- orthorhombic ordered Sc0.5Ga0.5BN2 (Amm2, no. 38): DFT (PBEsol) density 4.460 g/cm³, mean distance to the nearest neighbour 1.716 Å, lattice constant a 2.865 Å, lattice constant b 5.654 Å, lattice constant c 8.840 Å, mean distance from the Sc site to its 4 nearest neighbours 1.999 Å
- trigonal GeBi3SbS7 (P3m1, no. 156): WC electron effective mass 0.22 electron masses
- InGaN2 (P3m1), P3m1 order with 38% unlike pairs: DFT-LDA volume 13.1 Å³ per atom
- SnSi3Se8 (P-4): DFT (PBEsol) (remark: doubtful) hole mass (harmonic mean over directions) 0.478 m_e
- ε-InSe (P-6m2), +2% biaxial strain in the (0001) plane, other dimensions held: DFT-LDA computed band gap 0.00 eV; vs expt.: unstrained InSe (P-6m2): band gap 1.31 eV (4 K, near-band-edge photoluminescence peak)
- rhombohedral MgPtO2 (R-3m, no. 166): SCAN density of states within about 0.2 eV of the Fermi level 0.803 states/eV per atom, mean Fermi velocity 2.486 10⁵ m/s
- rhombohedral HfVMoC2 (R3m, no. 160): DFT (PBE) density 9.547 g/cm³, mean distance to the nearest neighbour 2.132 Å, lattice constant a 3.119 Å, lattice constant c 21.64 Å, mean distance from the Hf site to its 3 nearest neighbours 2.214 Å
- cristobalite-type BAsO4, -3% isotropic strain within the (001) plane: DFT (PBEsol) energy relative to the unstrained cell 4.477 meV/atom, mean in-plane stress, positive in tension -1.904 GPa
- tetragonal FeCo2Ni (P4/mmm, no. 123), +1% isotropic strain within the (100) plane: PET-OMat-S (machine-learned potential) energy relative to the unstrained cell 1.297 meV/atom, mean in-plane stress, positive in tension 1.763 GPa
- trigonal Ge2Sc2Te5 (P-3m1, no. 164), under uniaxial strain of +3% in the [1-100] direction: HSEsol computed smallest direct gap 0.964 eV
- SnGeBi4Te8, sheet, +2% uniaxial strain in its plane, at right angles to a shortest lattice vector: DFT (PBEsol) (remark: doubtful: the k-points may have missed a band edge, or a crossing of bands) ionization energy 5.16 eV
- orthorhombic Ga2B2N3As (Pmm2, no. 25): optB88-vdW electron effective mass 0.36 electron masses